First-principles data

Within GGA-PBEsol, intermetallic TiTaAl₆ [C2/m, monoclinic] (+1% (001) biaxial strain) is found to have a computed energy gap of 0.00 eV.
rutile GeO2 [P42/mnm] (-4.5% uniaxial strain along [001], other dimensions held) was studied in rigid-ion Morse (force field), where its strain energy equals 38.43 meV/atom and its uniaxial stress σ (positive in tension) equals -30.71 GPa.
Within GGA-PBE, CoPd₃GeSi₃ [Pm, monoclinic] is found to have a formation energy of -0.49 eV/atom.
Mg₂YCP [P4mm, tetragonal] was studied in DFT-LDA, where its V/N equals 17.3 Å3/atom.
SnGeSSe [Pm, monoclinic] (+1% (001) biaxial strain) was studied in GGA-PBEsol, where its effective mass of electrons equals 0.35 mₑ.
Within GGA-PBE, an atomically thin sheet of GeGaSbTe₄ is found to have a N(E) within ~0.2 eV of EF of 0.379 states/eV per atom.
Within PET-OMAD-S (machine-learned potential), ZrMo2TiSi4 [Pmm2] is found to have a wavenumber of the lowest-lying optical phonon at the Brillouin zone centre (negative if imaginary) of 25.47 cm-1.
Ni₃Si (nickel silicide) [Pm3̄m, cubic] was studied in rSCAN (remark: doubtful), where its N(E) within ~0.2 eV of EF equals 0.479 states/eV per atom.
Within PBE+D2, V₃S₄Se₂ [P3̄m1, trigonal] (uniaxial strain ∥ [112̄0]: +1.5%, transverse dimensions constant) is found to have a spin polarization around the Fermi energy of 0.66 % and a largest atomic spin magnetic moment of 0.279 μB.
scheelite LaNbO₄ (-3% (001) biaxial strain) was studied in GGA-PBEsol, where its V/N equals 13.4 Å3/atom. In the lab, unstrained LaNbO4 (C2/c) shows a volume of 13.85 Å³/atom (diffraction).
Within GGA-PBEsol, LiTaF₃ (lithium tantalum fluoride) [P6₃/mmc, hexagonal] is found to have an elastic tensor component C33 of 226.9 GPa and an elastic tensor component C44 of 3.78 GPa.
Within AM05, BaSr₂Zr₃O₉ (barium strontium zirconium oxide) [P3̄m1, trigonal] is found to have a wavenumber of the lowest-lying optical phonon at the Brillouin zone centre (negative if imaginary) of -131.0 cm-1.